Calculated properties

PET-OMAD-S+D3(BJ) (machine-learned potential) gives CdMg2S2Te (space group Cmc21, #36) an atomic volume of 25.3 Å^3/atom.

DFT (PBEsol) predicts that Ag2S3SeSnSr (space group P1, #1) (-1.5% uniaxial strain along [010]) has an atomic volume of 23.7 Å^3/atom.

In the lab, Ba3SrTa2O9 (P63/mmc) shows a volume of 16.34 Å³/atom (diffraction). hybrid DFT (HSE06) predicts that Ba3SrTa2O9 (space group P-3m1) has an atomic volume of 15.6 Å^3/atom.

HSEsol gives the Au-Cu-Bi compound Au4CuBi4 (space group I-42m, #121) an atomic volume of 23.3 Å^3/atom.

hybrid DFT (HSE06) predicts that the barium aluminum bismuth oxide Ba2AlBiO6 (space group Fm-3m, #225) has an atomic volume of 13.3 Å^3/atom.

DFT (r2SCAN) gives the titanium niobium nitride Ti3Nb4N7 (space group R-3m, #166) (at 1.5 GPa) an atomic volume of 10.2 Å^3/atom.

DFT (PBEsol) predicts that the Ag-Sn compound AgSn (space group Cmcm, #63) has an atomic volume of 21.3 Å^3/atom.

DFT (r2SCAN) gives the strontium bismuth hafnium oxide SrBi2HfO6 (space group R3, #146) an atomic volume of 15.6 Å^3/atom.